Simulation summary

When Ca4GeN4 (P2_1/c, #14) is calculated with DFT-r2SCAN, the density is 3.47 g cm⁻³, the decomposition energy ΔEd (compound minus competing phases) is -31 meV atom⁻¹ and the E_coh is 4.48 eV per atom.
When LiRhS2 (P-3m1, #164) is calculated with r²SCANh, the mean atomic volume is 16 Å^3/atom.
When CaAlF5 (P21/c) is calculated with DFT-r2SCAN, the mean atomic volume is 13 Å^3/atom. Measurements on CaAlF5 (C2/c) find a volume of 13.09 Å³/atom (diffraction).
When Cs3PdF5 (P4/mbm, #127) is calculated with r²SCAN+rVV10, the highest zone-centre vibrational wavenumber excluding the longitudinal-optical (LO) shift is 534 1/cm.